According to r2SCAN+SOC, S substituting for Te (site 2 of 2) in Pd13Te3 (space group Fd-3m) (1 in 6) has a density of states within about 0.4 eV of the Fermi level of 0.613 states/eV per atom.
At the HSE06 level, a substitutional In impurity at the Cd site (site 6 of 6) in CdS (space group Cm, #8) (1/18 substitution) (remark: doubtful: the k-mesh, or the interpolation on it, may be too coarse) shows a computed widest gap near the Fermi level of 1.589 eV. When undoped CdS (wurtzite, P63mc) is measured, the band gap is 2.42 eV (at Γ).
According to MGGAC, LuNi₄Cd (space group F4̄3m, #216) has a density of states within about 0.4 eV of the Fermi level of 0.739 states/eV per atom.
According to TM, perovskite CdSnO₃ has a computed widest gap near the Fermi level of 1.141 eV and a computed gap between filled and empty levels of 1.141 eV. Experiment gives it a band gap of 3.0 eV (powder).
At the MACE-MPA-0 (machine-learned potential) level, MnB2TiO6 (space group R-3) shows a shear modulus (Hill average) of 67.79 GPa, a Young's modulus (Hill average) of 175.1 GPa, an elastic constant C11 of 303.4 GPa, an elastic constant C12 of 108.7 GPa, an elastic constant C13 of 80.10 GPa and an elastic constant C33 of 173.0 GPa.
According to rev-vdW-DF2, a neutral Ta self-interstitial in Hf₃TaSe₈ (space group P3̄m1, #164) (relative to the pure elements, supercell of 36 atoms) (remark: doubtful: it includes the strain energy of another functional's geometry) has a formation energy of 1.16 eV.
According to optB86b-vdW, Al₄NAs₃ (space group C2, #5) has a density of states within about 0.4 eV of the Fermi level of 0.145 states/eV per atom.
At the PBEsol level, YSeO₃F(001) (space group P2₁/c, #14) (3.5 Å thick) shows an ionization energy of 7.49 eV.
At the r2SCAN level, a substitutional Nb impurity at the Ti site (site 1 of 3) in Ti₅Pt₅Ge₂Si₃ (space group Imm2, #44) (1/10 substitution) shows a lattice constant a of 4.179 Å, a lattice constant b of 20.90 Å, a lattice constant c of 5.909 Å, a mean distance from the doped site to its 4 nearest neighbours of 2.560 Å and a change in volume per atom of 0.560 %.
At the PBEsol+U level, ordered Hf₀.₇₅Zr₀.₂₅O₂ (space group I4̄2m, #121) shows a computed band gap of 4.39 eV.
At the r2SCAN level, Hf₆Zr₂N(111) (space group Fm3̄m, #225) (10.3 Å thick) shows a work function of 4.54 eV.
At the HSE06 level, LaHf₂Ir₂ (space group I4/mmm, #139) shows a density of states within about 0.4 eV of the Fermi level of 0.700 states/eV per atom.
According to HSE06, Nb4WC2N3 (space group P3m1) has a formation energy of -0.70 eV per atom.
At the PBEsol level, LaPo (space group Fm-3m) shows a density of states within about 0.4 eV of the Fermi level of 0.741 states/eV per atom.
At the r2SCAN level, Pd₂In₃(112̄0) (space group P3̄m1, #164) (6.8 Å thick) shows a surface energy of 0.92 J/m².
At the HSE06 level, a substitutional Na impurity at the Ta site in B-Ta₂O₅ (1/8 substitution) shows a computed widest gap near the Fermi level of 2.269 eV, a computed gap between filled and empty levels of 2.269 eV, a net spin moment of the cell of 4 μB and a largest spin moment on one atom of 1.325 μB. In experiments on undoped Ta2O5 (phase not stated), the band gap is 4.0 eV (approximate).
At the r2SCAN+SOC level, CaPt₃P (space group Pm, #6) shows a density of states within about 0.4 eV of the Fermi level of 0.440 states/eV per atom.
According to rev-vdW-DF2, Pb₄CdS₅ (space group Immm, #71) has an electron effective mass of 0.20 electron masses.
According to r2SCAN+rVV10+SOC, a neutral V-on-Se antisite in V5Se2S2 (space group C2/m) (27-atom cell) has a density of states within about 0.4 eV of the Fermi level of 0.663 states/eV per atom.
At the r2SCAN level, Bi₂WO₆ (space group C2/m, #12) (remark: doubtful: it includes the strain energy of another functional's geometry) shows a formation energy of -1.84 eV per atom. When Bi2WO6 (Pca21) is measured, the formation enthalpy is -1441 kJ/mol (oxide-melt solution calorimetry).
At the r2SCAN level, a substitutional Mo impurity at the Nb site (next to 2 Au and 12 Nb) in Nb₃Au₂ (space group I4/mmm, #139) (1/15 substitution) shows a substitution energy of 0.02 eV.
At the HSE06 level, La₅YSb₆(010) (space group C2/m, #12) (6.8 Å thick) (remark: doubtful: it includes the strain energy of another functional's geometry) shows a surface energy of 1.07 J/m².
According to r2SCAN, a neutral vacant Al site (next to 3 N and 1 P) in In₂Al₂N₃P (space group Pm, #6) (relative to the pure elements, supercell of 32 atoms) has a formation energy of 3.38 eV.
According to DD-RSH-CAM, a substitutional Bi impurity at the Cu site in 3R-LaCuO₂ (1/8 substitution) has a net spin moment of the cell of 2 μB.